Calculated properties

Crystal & Symmetry & Case & Method & Remark & Result & expt. \\
\hline
CuPt4Fe3 & P4/mmm, No. 123 & - & r2SCAN & - & largest atomic magnetic moment 3.31 μB; saturation magnetisation μ_0M_s 1.15 T; magnitude of the spin polarization at the Fermi level 50 %; energetic preference for ferromagnetism over the lowest-lying alternative ordering 6 meV per magnetic atom & - \\
Ti3HfSr4O12 & I4mm, No. 107 & - & HSE06 & - & E_f -3.30 eV atom⁻¹ & - \\
GaN2H6F3 & C2/m, No. 12 & - & r²SCAN+D4 & - & D_calc 2.78 g/cm3; energy above the lowest-energy combination of other phases -1 meV per atom & - \\
MgZnSi2P4 & I-4 & - & HSEsol & - & ε(0) 10.3 & - \\
Tl2Ag2GeTe4 & P2/c & - & r²SCAN+rVV10 & - & total magnetic moment per atom 0.00 μ_B/atom & - \\
TiMgN2 & R-3m, No. 166 & - & r²SCAN+rVV10 & - & incompressibility 221 GPa & - \\
Cs3NdP2O8 & P-3m1, No. 164 & - & r2SCAN & - & E_f -2.76 eV atom⁻¹ & - \\
AlCe3 & Pm-3m, No. 221 & - & r2SCAN & - & volume 26.7 Å³/atom & AlCe3 (P63/mmc): volume = 29.27 Å³/atom (diffraction) \\
inverse trirutile Mn2TeO6 & P42/mnm, No. 136 & - & r2SCAN & - & largest atomic magnetic moment 3.32 μB; saturation magnetisation μ_0M_s 0.00 T; energetic preference for ferromagnetism over the lowest-lying alternative ordering -39 meV per magnetic atom & - \\
PrNaTe2 & Fd-3m, No. 227 & - & r²SCAN+rVV10 & - & D_calc 5.22 g/cm3; energy above the lowest-energy combination of other phases -67 meV per atom & - \\
Fe8CoZn3O16 & P-4m2, No. 115 & - & r²SCAN+U with the gap of HSE06, with independent particles & - & optical constant k of the film at 365 nm 0.18; film n at 365 nm 2.64 & - \\
CdBiSe2Br & Pnma, No. 62 & - & HSE06+D3 & - & total magnetic moment per atom 0.00 μ_B/atom & - \\
Sc2HfSe4 & Cmmm & - & G0W0 from r²SCAN & - & excited-electron lifetime at 2 eV from one-shot GW 1.9 fs; G₀W₀ IMFP for 2 eV electrons 0.4 nm; G₀W₀ IMFP for 5 eV electrons 0.7 nm; G0W0 hole lifetime at 2 eV 24.1 fs; G0W0 hole inelastic mean free path at 2 eV 7.4 nm & - \\
VSeBr & I-4m2, No. 119 & - & r2SCAN & the magnetic order is undecided & largest atomic magnetic moment 1.85 μB; saturation magnetisation μ_0M_s 0.00 T & - \\
Cu2YGe2 & I4/mmm, No. 139 & - & linear response in r²SCAN & - & electron-phonon coupling constant 0.27 & - \\
Sc2O3 & Ia-3, No. 206 & temperature: 300 & Boltzmann equation in PET-MAD, on a structure that the potential relaxed and DFT didn't & - & mean LTC at 300 K (phonon Boltzmann equation, machine-learned force field) 12.67 W m⁻¹ K⁻¹; largest eigenvalue of the κ_l tensor at 300 K (MLIP + BTE) 12.67 W m⁻¹ K⁻¹; lowest principal lattice thermal conductivity (LTC) at 300 K from a phonon BTE calculation with a machine learning potential (MLP) 12.67 W m⁻¹ K⁻¹; κ_L anisotropy (max/min) at 300 K from the phonon BTE with an ML potential 1.00; directionally averaged lattice thermal conductivity κ_L of the isotopically pure crystal at 300 K from the phonon BTE with an ML potential 12.67 W m⁻¹ K⁻¹; mean relative phonon linewidth at 300 K (BTE, machine-learning potential) 1.30 % & thermal conductivity = 16.5 W/(m K) (single crystal) \\